Calculated properties

formula	space group	theory	remark	result	experimental value
potassium aurate(III) (KAuO2)	Cmcm	the RPA on formation and cohesion (on PBEsol's orbitals)	-	formation energy by the RPA -0.83 eV per atom; cohesive energy by the RPA 3.04 eV per atom	-
ScNiAs	Pnma	the RPA on formation and cohesion (on PBEsol's orbitals)	from grey As	formation energy by the RPA -1.07 eV per atom	-
In3Pt2	P-3m1	the RPA on formation and cohesion (on PBEsol's orbitals)	from fcc In	formation energy by the RPA -0.55 eV per atom	-
Pt3Pb2Se2	R-3m	the RPA on formation and cohesion (on PBEsol's orbitals)	-	formation energy by the RPA -0.31 eV per atom	-
CeNH	F-43m	the RPA on formation and cohesion (on PBE's orbitals)	-	formation energy by the RPA -1.09 eV per atom	-
distrontium cerium oxide (Sr2CeO4)	Pbam	the RPA on formation and cohesion (on PBEsol's orbitals)	-	formation energy by the RPA -3.29 eV per atom	-
antiperovskite Mg3SbN	-	the RPA on formation and cohesion (on PBEsol's orbitals)	-	formation energy by the RPA -0.76 eV per atom; cohesive energy by the RPA 3.09 eV per atom	-
Na4Si5N8	C2	the RPA on formation and cohesion (on PBEsol's orbitals)	-	formation energy by the RPA -0.95 eV per atom; cohesive energy by the RPA 4.73 eV per atom	-
SrCaAs	I4/mmm	the RPA on formation and cohesion (on PBEsol's orbitals)	-	formation energy by the RPA -1.06 eV per atom; cohesive energy by the RPA 3.01 eV per atom	-
PdH	Fm-3m	the RPA on formation and cohesion (on PBE's orbitals)	-	formation energy by the RPA -0.01 eV per atom; cohesive energy by the RPA 2.96 eV per atom	cohesive energy 3.29 eV per atom
ClF5	Cmc21	the RPA on formation and cohesion (on PBEsol's orbitals)	-	formation energy by the RPA -0.36 eV per atom; cohesive energy by the RPA 1.03 eV per atom	-
pyrite-type copper disulphide	-	the RPA on formation and cohesion (on PBEsol's orbitals)	-	formation energy by the RPA -0.16 eV per atom; cohesive energy by the RPA 3.02 eV per atom	-
Heusler Ni2LiGe	Fm-3m	the RPA on formation and cohesion (on PBEsol's orbitals)	-	formation energy by the RPA -0.35 eV per atom	-
In2Ni3Se2 shandite	-	the RPA on formation and cohesion (on PBEsol's orbitals)	from fcc In	formation energy by the RPA -0.35 eV per atom	-
SnSrLi2	Fm-3m	the RPA on formation and cohesion (on PBEsol's orbitals)	from white Sn	formation energy by the RPA -0.54 eV per atom	-
SnInBa	P3m1	the RPA on formation and cohesion (on PBEsol's orbitals)	from fcc In and white Sn	formation energy by the RPA -0.61 eV per atom	-
zinc blende copper monochloride	-	the RPA on formation and cohesion (on PBEsol's orbitals)	-	formation energy by the RPA -0.57 eV per atom; cohesive energy by the RPA 2.71 eV per atom	formation enthalpy -134.7 kJ/mol (zincblende, 298 K), cohesive energy 143 kcal/mol
LaPtGe	P-6m2	the RPA on formation and cohesion (on PBEsol's orbitals)	-	formation energy by the RPA -1.05 eV per atom	-
ZrTe	P-6m2	the RPA on formation and cohesion (on PBE's orbitals)	-	formation energy by the RPA -1.07 eV per atom; cohesive energy by the RPA 5.09 eV per atom	-
rock salt scandium monoantimonide	-	the RPA on formation and cohesion (on PBE's orbitals)	-	formation energy by the RPA -1.05 eV per atom; cohesive energy by the RPA 4.23 eV per atom	formation enthalpy -224 kJ/mol (298 K, direct synthesis calorimetry), cohesive energy 774 kJ/mol (heats of formation)
lanthanum yttriate (LaYO3)	Cm	the RPA on formation and cohesion (on PBEsol's orbitals)	-	formation energy by the RPA -3.68 eV per atom	-
YPtP	P63/mmc	the RPA on formation and cohesion (on PBEsol's orbitals)	-	formation energy by the RPA -1.42 eV per atom	-
B1 scandium monosulphide	-	the RPA on formation and cohesion (on PBE's orbitals)	-	formation energy by the RPA -2.04 eV per atom; cohesive energy by the RPA 5.22 eV per atom	formation enthalpy -413 kJ/mol, or -2.14 eV/atom (NaCl type, 298 K)
B20 NiSi	P213	the RPA on formation and cohesion (on PBEsol's orbitals)	-	formation energy by the RPA -0.29 eV per atom	NiSi (Pnma): formation enthalpy -86.3 kJ/mol